First-principles data

ordered Sr0.5Ca0.5Sb2 (P-1, No. 2) by vdW-DF-cx → volume 29.8 Å³/atom
NbNiPt (C2/c, No. 15) by HSE06 → formation energy -0.53 eV/atom
La3YS6 (P3m1, No. 156), -1.5% biaxial strain in the (11-20) plane, other dimensions held by r2SCAN50 → computed band gap 5.43 eV
CsZnSb (P63/mmc, No. 194) by SevenNet-0+D3(BJ) (machine-learned potential) → volume 35.3 Å³/atom
SrPtGe2 (R-3m, No. 166) by PBEsol → bulk modulus 75 GPa
Mg2HfZrCu4 (P4/mmm, No. 123) by r2SCAN → volume 15.8 Å³/atom
ordered Ge0.3Si0.7 (Imm2, No. 44), +0.5% uniaxial strain along [010] by SevenNet-l3i5 (machine-learned potential) (remark: without LO-TO splitting) → highest zone-center phonon 441 cm-1 [measured: Ge0.3Si0.7 (alloy, Fd-3m): highest zone-centre phonon = 499 cm⁻¹ (film, Raman)]
Ti4Mo3Ir (Pmmm, No. 47) by MACE-MPA-0 (machine-learned potential) → volume 15.6 Å³/atom
RbAlTe2 (I4/mcm, No. 140), on the lattice of KAlTe2 by HSE06 → computed smallest direct gap 2.721 eV
PtAuAg2 (P4mm, No. 99) by PBEsol → elastic Debye temperature 218.9 K
MnNi2Zn4 (R-3m, No. 166) by GAM → magnetic moment 0.66 μB/atom
Sn2Ge5Pb (R3m) by HSE06 → volume 28.1 Å³/atom
Li2LaScTe4 (P2/m) by PET-OMat-S (machine-learned potential) → formation energy -1.26 eV/atom
Ba2FeTaO6 (Fm-3m, No. 225) by MN15-L (remark: not the ground state) → computed band gap 2.03 eV
SnAs (P63/mmc, No. 194) by PET-OMAD-S (machine-learned potential) → volume 23.7 Å³/atom
La2AlSi (Pmc21, No. 26) by rev-vdW-DF2 → volume 26.9 Å³/atom
YRuRhAs2 (I-4m2, No. 119) by PET-MAD-S 1.6 (machine-learned potential) → volume 17.5 Å³/atom
Mg3AlGaSe6 (R3m, No. 160), +1.5% uniaxial strain along [1-100] by rVV10 → volume 25.5 Å³/atom
K2SnNbO6 (Fm-3m, No. 225) by HSE12s → computed band gap 0.00 eV
half-Heusler NbIrGe (F-43m) by PET-OMAD-S (machine-learned potential) → formation energy -0.59 eV/atom
Rb2Li2ThO4 (C2/m, No. 12), +1.5% biaxial strain in the (010) plane by rMS-RPBEl (remark: doubtful: the cell isn't fully relaxed) → energy relative to the unstrained cell 2.186 meV/atom, mean in-plane stress, positive in tension 1.501 GPa
Lu2BiTe (C2/m, No. 12) by HSE06 → volume 28.7 Å³/atom
TiPd3 (I4/mmm, No. 139) by OFR2 → density of states within about 0.4 eV of the Fermi level 0.620 states/eV per atom
AgPtCuAl (Pmmm, No. 47) by EAM (force field) (remark: doubtful: it relaxed to a cell whose proportions differ from the given one's by over 8%) → shear modulus (Hill average) 52.47 GPa, Young's modulus (Hill average) 140.2 GPa, Poisson's ratio (Hill average) 0.336, longitudinal speed of sound in a polycrystal 4.356 km/s, transverse speed of sound in a polycrystal 2.167 km/s, elastic Debye temperature 296.1 K